With r2SCAN+U, we obtain for α-manganese(IV) oxide an energy of formation of -1.83 eV/atom. In the lab, MnO2 (Braunstein) shows a formation enthalpy of -520 kJ/mol (298 K).
With r2SCAN+D4, we obtain for YCuTe$_{2}$ (P$\bar{3}$m1, no. 164) an energy of formation of -0.98 eV/atom.
Calculations on La$_{4}$Sb$_{3}$ (I$\bar{4}$3d, no. 220) with r2SCAN+rVV10 yield an energy of formation of -1.34 eV/atom. Experimentally, La4Sb3 (I-43d) has a formation enthalpy of -832.1 kJ/mol (300 K, direct-reaction isoperibol calorimetry).
With r2SCAN+rVV10, we obtain for ThTe4 (I422) an energy of formation of -0.75 eV/atom.
Calculations on N-niobia with DFT-HSE06 yield an energy of formation of -2.75 eV/atom. Measurements on Nb2O5 (phase not stated) find a formation enthalpy of -454 kcal/mol (298 K).
Calculations on Si$_{5}$B$_{11}$C$_{5}$P$_{11}$ (Pmm2, no. 25) with r2SCAN+rVV10 yield an energy of formation of -0.39 eV/atom.
Calculations on Be8Ge8BiP15 (P1) with r2SCANh yield an energy of formation of -0.29 eV/atom.
Calculations on elemental chromium (Im$\bar{3}$m, no. 229) with DFT-r2SCAN yield an energy of formation of 0.00 eV/atom.